Computed values

Ag2 Se3 Ti1 [Cmc2_1, No. 36]
functional: r2SCAN+rVV10
bulk elastic modulus: 36 GPa

α-Bi2O3 [P2_1/c, No. 14], no spin
functional: r²SCAN
atomic volume: 17.0 Å^3/atom
experimental value: Bi2O3 (P21/c): volume = 16.51 Å³/atom (diffraction)

Cd1 Li2 O8 Ti3 [R-3m, No. 166]
functional: r²SCAN
atomic volume: 11.7 Å^3/atom

double perovskite Rb2AgSbCl6
functional: HSE
computed smallest direct band-gap energy E_g,dir: 3.25 eV

Cs3 I9 W2 [R3m, No. 160]
functional: r2SCAN+rVV10
largest atomic magnetic moment: 1.46 μ_B
saturation magnetization: 0.00 T

α-NaMnO2
functional: HSE
computed smallest direct band-gap energy E_g,dir: 3.86 eV
density: 4.22 g/cc
experimental value: NaMnO2 (β, Pmmn): density = 4.2 g/cm³

O4 Sc1 Ta1 [Pc, No. 7]
functional: r²SCAN
computed smallest direct band-gap energy E_g,dir: 3.60 eV

Cr1 F9 K2 Ni2 [P4mm, No. 99]
functional: GGA-PBE
net spin moment: 0.00 Bohr magnetons per atom

Nb2 Sn2 Ta3 Ti1 [Pmm2, No. 25]
functional: GGA-PBE
shear modulus μ: 32 GPa
Young's modulus of elasticity: 91 GPa

Ni9 Sn1 [Cmmm, No. 65]
functional: r²SCAN
atomic volume: 11.4 Å^3/atom

P2 Rb1 S7 V1 [C2, No. 5]
functional: r2SCAN+rVV10
ΔE_f: -0.77 eV per atom

H1 K1 O4 S1 [P2_1, No. 4]
functional: r²SCAN
computed smallest direct band-gap energy E_g,dir: 6.38 eV

Cu1 Ga1 Hg2 O4 [P2/m, No. 10]
functional: r²SCAN
atomic volume: 14.8 Å^3/atom

Hg1 Se1 [P4_2/m, No. 84]
functional: r2SCAN+rVV10
net spin moment: 0.00 Bohr magnetons per atom

Ga2 Pt3 Zr2 [P6_3/mmc, No. 194]
functional: GGA-PBE
shear modulus μ: 54.6 GPa
Young's modulus of elasticity: 147 GPa

Sr4CuZnW2O12 [P4/m]
functional: r²SCAN
largest atomic magnetic moment: 0.71 μ_B
saturation magnetization: 0.00 T
energetic preference for ferromagnetism over the lowest-lying alternative ordering: -2 meV per magnetic atom